crystal & symmetry & method & modulus of elasticity in shear [GPa] & tensile modulus [GPa] & experiment \\
\hline
Cr4O(PO4)2 & P2_1/c, no. 14 & r2SCAN+U & 43 & 113 & - \\
MnSn2 & I4/mcm & r²SCAN & 41 & 99 & - \\
Gd2Mo2O7 & I41/a & r2SCAN+U & 90 & 234 & - \\
Y3Cu2Ga9 & Immm, no. 71 & r²SCAN & 51 & 127 & - \\
C54 titanium disilicide & Fddd, no. 70 & PBEsol & 121 & 288 & shear modulus 116.9 GPa (single crystal, Hill average of Nakamura's measured elastic constants), Young's modulus 272 GPa (293 K) \\
Co2RuAl & Fm-3m, no. 225 & r²SCAN & 102 & 262 & - \\
ordered ZnTe0.25Se0.75 & I-42m, no. 121 & r2SCAN+rVV10 & 28 & 74 & - \\
Sc4Co3Ru & P4/mmm, no. 123 & r²SCAN & 66 & 163 & - \\
Zr2P & P-62m, no. 189 & r²SCAN & 79 & 201 & - \\
Cd4MnTe5 & I-4, no. 82 & r²SCAN & 14 & 37 & - \\
Sr8PtN4 & R-3m, no. 166 & r2SCAN+rVV10 & 20 & 50 & - \\
Cs6GaSb3 & P21/m & r²SCAN & 8 & 19 & - \\
Cu(ClO3)2 & P2_1, no. 4 & r2SCAN+U & 12 & 31 & - \\
C15 CaNi2 & Fd-3m & r²SCAN & 45 & 117 & - \\
Ta2Mo2O11 & R-3m, no. 166 & r2SCAN+rVV10 & 29 & 73 & - \\
Ba5Bi2O2 & P4/mmm, no. 123 & r2SCAN+rVV10 & 17 & 46 & - \\
NaFe3Al9 & C2/m & r²SCAN & 62 & 153 & - \\
Nd2Hf2O7 & Fd-3m & r²SCAN & 100 & 254 & - \\
RbNiCrF6 & Imma & r2SCAN+U & 34 & 85 & - \\
Fe3Ni5 & Cmmm & r²SCAN & 93 & 241 & - \\
Mn4Co3Ni3Si2 & P-6m2 & r²SCAN & 81 & 208 & - \\
NaV3O7 & Pmmn, no. 59 & r2SCAN+U & 27 & 68 & - \\
Zr5Sb3N & P6_3/mcm, no. 193 & r²SCAN & 66 & 169 & - \\
BiIn2Se3 & Immm, no. 71 & r2SCAN+rVV10 & 20 & 53 & - \\
CaY2Ge4O12 & P4/nbm, no. 125 & r2SCAN+rVV10 & 59 & 153 & - \\
K2NaInAs2 & Ibam, no. 72 & r2SCAN+rVV10 & 15 & 37 & - \\
SrCa3Sn4O12 & Pm, no. 6 & r²SCAN & 88 & 223 & - \\
As3Se2 & R-3m, no. 166 & r2SCAN+rVV10 & 17 & 45 & - \\
U2Ni3Si6 & Cmmm & r²SCAN & 56 & 147 & - \\
wurtzite-derived Zn3WN4 & - & r2SCAN+rVV10 & 65 & 174 & - \\
LaGaSe2 & Pm, no. 6 & r2SCAN+rVV10 & 40 & 100 & - \\
Ge(CO3)2 & Pa-3 & r²SCAN & 35.2 & 95 & - \\